Q: What does PBE+D3(BJ) give for Pt4Se5Te3 [P3m1] (+2% uniaxial strain along [1-100])?
A: The lattice parameter along the a axis is 3.939 Å, the unit-cell parameter c is 19.39 Å, the mass per unit volume is 10.06 g/cm3, the average nearest-neighbour interatomic distance is 2.594 Å, the minimum distance from Te to its nearest neighbors is 2.639 Å and the distance from Te to its farthest first-shell neighbor is 2.685 Å.

Q: What does PBE+U give for HgP2Cr2O8 [Fddd]?
A: The lattice parameter along the a axis is 7.064 Å, the unit cell dimension b is 11.72 Å and the unit-cell parameter c is 16.20 Å.

Task: estimate the rVV10 result for ordered Sn$_{0.75}$Ge$_{0.25}$O [Cm] (at 1 GPa).
Answer: lattice parameter along the a axis 5.062 Å, unit cell dimension b 4.667 Å, unit-cell parameter c 11.68 Å, mass per unit volume 5.933 g/cm3, average nearest-neighbour interatomic distance 2.099 Å and minimum distance from Ge to its nearest neighbors 1.962 Å

Task: estimate the PBEsol result for a sheet of VSnS4.
Answer: lattice parameter along the a axis 3.402 Å, unit cell dimension b 6.220 Å, average nearest-neighbour interatomic distance 2.395 Å, separation of the outermost nuclei along the surface normal 2.866 Å, minimum distance from S to its nearest neighbors 2.354 Å and distance from S to its farthest first-shell neighbor 2.580 Å

Q: What does PBE give for Ta$_2$TiVO$_8$ [Imm2]?
A: The lattice parameter along the a axis is 6.716 Å, the unit cell dimension b is 6.721 Å, the unit-cell parameter c is 6.062 Å, the mass per unit volume is 7.144 g/cm3 and the average nearest-neighbour interatomic distance is 1.994 Å.

Q: What does PBE give for B$_2$NSb [P3m1] (+2% biaxial strain in the (0001) plane)?
A: The lattice parameter along the a axis is 3.293 Å, the unit-cell parameter c is 5.370 Å, the mass per unit volume is 5.183 g/cm3, the average nearest-neighbour interatomic distance is 1.808 Å, the minimum distance from N to its nearest neighbors is 1.544 Å and the distance from N to its farthest first-shell neighbor is 1.544 Å.

Task: estimate the PBEsol result for MoGa4 [Immm] (at 8 GPa).
Answer: lattice parameter along the a axis 3.740 Å, unit cell dimension b 5.789 Å, unit-cell parameter c 7.318 Å, mass per unit volume 7.857 g/cm3, average nearest-neighbour interatomic distance 2.395 Å and minimum distance from Mo to its nearest neighbors 2.754 Å

Task: estimate the PBE+D3(BJ) result for demicheleite-(Cl) (bismuth sulfide chloride) (+3% uniaxial strain along [001]).
Answer: lattice parameter along the a axis 7.656 Å, unit cell dimension b 3.971 Å, unit-cell parameter c 10.07 Å, mass per unit volume 5.997 g/cm3, average nearest-neighbour interatomic distance 2.733 Å and minimum distance from S to its nearest neighbors 2.637 Å
In the lab, BiSCl (Pnma) shows a = 7.7, b = 4, c = 9.87 Å (diffraction, on the paper's own axes). In the lab, unstrained BiSCl (Pnma) shows a density of 6.04 g/cm³ (298 K, X-ray).

Task: estimate the PBE result for ordered Hf$_{0.5}$Zr$_{0.5}$O$_2$ [Pmmn].
Answer: lattice parameter along the a axis 3.608 Å, unit cell dimension b 3.608 Å, unit-cell parameter c 10.49 Å, mass per unit volume 8.113 g/cm3, average nearest-neighbour interatomic distance 2.076 Å and shortest interatomic distance involving Zr 2.075 Å

Q: What does PBEsol give for ordered PbZr$_{0.5}$Ti$_{0.5}$O$_3$ [Pmm2] (+1% biaxial strain in the (001) plane)?
A: The lattice parameter along the a axis is 4.047 Å, the unit cell dimension b is 8.011 Å, the unit-cell parameter c is 4.214 Å, the mass per unit volume is 7.893 g/cm3, the average nearest-neighbour interatomic distance is 2.038 Å and the minimum distance from Pb to its nearest neighbors is 2.470 Å.

Q: What does PBE give for K$_2$AgAlCl$_6$ [Fm$\bar{3}$m]?
A: The lattice parameter along the a axis is 10.15 Å, the mass per unit volume is 2.706 g/cm3, the average nearest-neighbour interatomic distance is 2.636 Å, the minimum distance from Ag to its nearest neighbors is 2.723 Å and the distance from Ag to its farthest first-shell neighbor is 2.723 Å.

Task: estimate the LDA result for Ga$_2$Al$_2$N$_3$As [Cm] (+3% biaxial strain in the (010) plane).
Answer: lattice parameter along the a axis 12.67 Å, unit cell dimension b 3.237 Å, unit-cell parameter c 5.905 Å, mass per unit volume 4.762 g/cm3, average nearest-neighbour interatomic distance 2.005 Å and minimum distance from Al to its nearest neighbors 1.927 Å

Task: estimate the PBE result for ordered Zr$_{0.5}$Ti$_{2.5}$N$_2$O$_3$ [Cm].
Answer: lattice parameter along the a axis 10.02 Å, unit cell dimension b 3.887 Å, unit-cell parameter c 9.982 Å, mass per unit volume 4.122 g/cm3, average nearest-neighbour interatomic distance 1.977 Å and angle β between the conventional lattice vectors a and c 90.65 °

Task: estimate the PBEsol result for Ti$_4$Al$_2$CN [P$\bar{3}$m1] (-1% biaxial strain in the (0001) plane).
Answer: lattice parameter along the a axis 2.974 Å, unit-cell parameter c 13.64 Å, mass per unit volume 4.316 g/cm3, average nearest-neighbour interatomic distance 2.256 Å, minimum distance from C to its nearest neighbors 2.072 Å and distance from C to its farthest first-shell neighbor 2.072 Å
When unstrained Ti2AlC0.5N0.5 (alloy, 211 MAX phase, P63/mmc) is measured, the density is 4.2 g/cm³.

Q: What does PBE give for Cr$_2$Cl$_5$ [C2/c]?
A: The lattice parameter along the a axis is 9.865 Å, the unit cell dimension b is 8.907 Å, the unit-cell parameter c is 8.608 Å, the mass per unit volume is 2.892 g/cm3, the average nearest-neighbour interatomic distance is 2.365 Å and the angle β between the conventional lattice vectors a and c is 121.3 °.

Task: estimate the PBE result for C11b tungsten silicide.
Answer: lattice parameter along the a axis 3.229 Å, unit-cell parameter c 7.869 Å, mass per unit volume 9.714 g/cm3, average nearest-neighbour interatomic distance 2.613 Å, minimum distance from Si to its nearest neighbors 2.606 Å and distance from Si to its farthest first-shell neighbor 2.642 Å
Measurements on it find a = 3.2, c = 7.81 Å (C11b) and a density of 9870 kg/m³ (C11b).

Task: estimate the PBEsol result for Al$_8$C$_3$Sn$_3$ [C2/m].
Answer: lattice parameter along the a axis 21.89 Å, unit cell dimension b 3.258 Å, unit-cell parameter c 7.129 Å, mass per unit volume 4.163 g/cm3, average nearest-neighbour interatomic distance 2.151 Å and angle β between the conventional lattice vectors a and c 107.5 °

Task: estimate the PBE+D3(BJ) result for Ag$_2$H$_2$PCl [Pm] (+1% biaxial strain in the (100) plane).
Answer: lattice parameter along the a axis 3.711 Å, unit cell dimension b 4.633 Å, unit-cell parameter c 6.276 Å, mass per unit volume 4.457 g/cm3, average nearest-neighbour interatomic distance 1.681 Å and minimum distance from Cl to its nearest neighbors 1.396 Å

Q: What does r2SCAN give for RbCu$_4$Te$_3$ [P4/mmm] (+1.5% biaxial strain in the (001) plane)?
A: The lattice parameter along the a axis is 4.254 Å, the unit-cell parameter c is 10.70 Å, the mass per unit volume is 6.198 g/cm3, the average nearest-neighbour interatomic distance is 2.745 Å, the minimum distance from Cu to its nearest neighbors is 2.588 Å and the distance from Cu to its farthest first-shell neighbor is 3.008 Å.

Task: estimate the PBEsol result for orthorhombic cesium lead tribromide.
Answer: lattice parameter along the a axis 9.684 Å, unit cell dimension b 4.546 Å, unit-cell parameter c 16.65 Å, mass per unit volume 5.252 g/cm3 and average nearest-neighbour interatomic distance 3.088 Å
Experimentally, it has a = 5.874 Å (perovskite, on the paper's own axes) and a density of 4.86 g/cm³ (orthorhombic).

Task: estimate the PBE+D3(BJ) result for SbGaSe2Te [Pm] (+4.5% uniaxial strain along [100]).
Answer: lattice parameter along the a axis 7.220 Å, unit cell dimension b 3.892 Å, unit-cell parameter c 9.527 Å, mass per unit volume 6.123 g/cm3, average nearest-neighbour interatomic distance 2.715 Å and minimum distance from Ga to its nearest neighbors 2.533 Å

Q: What does PBEsol give for ordered Cd$_{0.5}$Hg$_{0.5}$ZrS$_3$ [R32]?
A: The lattice parameter along the a axis is 6.607 Å, the unit-cell parameter c is 17.50 Å, the mass per unit volume is 5.178 g/cm3, the average nearest-neighbour interatomic distance is 2.486 Å, the minimum distance from Cd to its nearest neighbors is 2.473 Å and the distance from Cd to its farthest first-shell neighbor is 2.473 Å.

Task: estimate the PBE+D3(BJ) result for CoSnH$_3$ [Cmcm].
Answer: lattice parameter along the a axis 3.237 Å, unit cell dimension b 13.18 Å, unit-cell parameter c 4.684 Å, mass per unit volume 6.005 g/cm3, average nearest-neighbour interatomic distance 1.481 Å and minimum distance from Co to its nearest neighbors 1.592 Å

Task: estimate the PBE result for In$_2$Te$_3$ (diindium tritelluride) [Imm2].
Answer: lattice parameter along the a axis 4.465 Å, unit cell dimension b 13.41 Å, unit-cell parameter c 6.387 Å, mass per unit volume 5.318 g/cm3, average nearest-neighbour interatomic distance 2.808 Å and minimum distance from Te to its nearest neighbors 2.768 Å
As measured, In2Te3 (cubic, F-43m) has a density of 5.75 g/cm³ (298 K).